1. HfMoO5 (Pm), +1.5% biaxial strain in the (001) plane: HSE06@PBE theoretical band gap 2.0 eV
2. W4N3 (No. 139), fixed Nb4N3 cell: GGA-PBE theoretical band gap 0.0 eV
3. PtTe2, sheet, isotropic in-plane strain of +4%: GLLB-SC theoretical band gap 0.9 eV
4. GeSi9 (No. 82), (001) plane strained biaxially by -2.4%, remaining dimensions unchanged: GLLB-SC theoretical band gap 0.7 eV
5. V2SiN2S2 (No. 187), -2.4% isotropic strain within the (0001) plane: GGA-PBEsol theoretical band gap 0.0 eV
6. WMo (No. 146), -2.4% isotropic strain within the (10-10) plane: r²SCAN theoretical band gap 0.0 eV
7. AlB3N4 (No. 25): r²SCAN theoretical band gap 3.0 eV
8. Cd7SSe2Te4 (Cm): PBE0 theoretical band gap 1.8 eV
9. Al2Cu (No. 139), under 9 GPa pressure: GGA-PBE theoretical band gap 0.0 eV [expt.: Al2Cu (Al2Cu type, I4/mcm) at ambient pressure: band gap 0 eV (a metal, no gap)]
10. In3GaPAs3 (No. 25), -2% isotropic strain within the (001) plane: GGA-PBEsol theoretical band gap 0.0 eV
11. Rb2NaSbCl6 (No. 225): GGA-PBEsol theoretical band gap 3.0 eV
12. BiAlO3 (No. 160), +1.5% isotropic strain within the (0001) plane: PBE0@PBE theoretical band gap 4.8 eV
13. NbWFe2Ga4Ge4 (I-42m): LDA (remark: not the ground state) theoretical band gap 0.0 eV
14. Si7C6Ge (No. 160), under 1 GPa pressure: rev-vdW-DF2 theoretical band gap 0.0 eV
15. Sc2YGaN4 (Pmmm), on the lattice of Sc2InGaN4: PBE0 theoretical band gap 2.2 eV
16. InBr, sheet: GGA-PBEsol theoretical band gap 2.3 eV
17. Ga2InP2As (No. 44): GGA-PBEsol theoretical band gap 0.7 eV
18. ZrNbRe2 (No. 12): r²SCAN theoretical band gap 0.0 eV
19. Ga3AlN4 (Pm): GW (G₀W₀@PBE) theoretical band gap 3.7 eV [expt.: Ga3AlN4 (alloy, P63mc): band gap 3.95 eV (film, 106 nm, 300 K, spectroscopic ellipsometry)]
20. BaSrHfTiO6 (No. 131): HSE06 theoretical band gap 4.0 eV
21. In4Ga2AsSb5 (No. 156): HSE06 (remark: doubtful: the step to a band edge, which was taken from another method's bands, may not hold here) theoretical band gap 0.0 eV
22. Hf2TiS6 (No. 12): HSE03 theoretical band gap 1.0 eV
23. Ta2S5 (C2/m): HSE06 theoretical band gap 0.3 eV
24. HfSiC2 (No. 156), +3% isotropic strain within the (0001) plane: HSE06@PBE theoretical band gap 1.6 eV